- cubic Cs2RbBiF6 in Fm-3m, cubic, -0.8% biaxial strain in the (001) plane: PET-OMat-S (machine-learned potential) volume 24.4 Å³ per atom [observed: unstrained Cs2RbBiF6 (Fm-3m): volume 22.96 Å³/atom (diffraction)]